Cr1 Cu2 S4 (space group P4̄2m, no. 111) by SCAN0 -> computed minimum direct energy gap 2.171 eV
zinc-blende beryllium telluride, under biaxial strain of +2.4% in the (110) plane by WC -> computed minimum direct energy gap 3.160 eV [lab value: unstrained BeTe (F-43m): smallest direct gap = 4.2 eV]
Cd1 S1 Se5 Zn5 (space group Pm, no. 6) by DFT-HSE06 -> computed minimum direct energy gap 2.282 eV
CsRbSe (space group P4/nmm), on the lattice of CsKSe by r2SCAN+rVV10 -> computed minimum direct energy gap 2.422 eV
Lu4Se5S (space group P-1), on the lattice of Y4Se5S by DFT-PBEsol -> computed minimum direct energy gap 1.546 eV
As2 Cd1 Mg1 Rb2 (space group P4̄m2, no. 115) by DFT-HSE06 -> computed minimum direct energy gap 1.223 eV
α-quartz silica (space group P3₂21, no. 154), at a pressure of 4.5 GPa by DFT (LDA) -> computed minimum direct energy gap 6.475 eV [lab value: SiO2 (P42/mnm) at ambient pressure: optical gap = 8.75 eV (single crystal, 290 K, optical absorption threshold)]
Cd6 S1 Se7 Zn2 (space group P3m1, no. 156), under biaxial strain of +3% in the (0001) plane by BEEF-vdW -> computed minimum direct energy gap 0.591 eV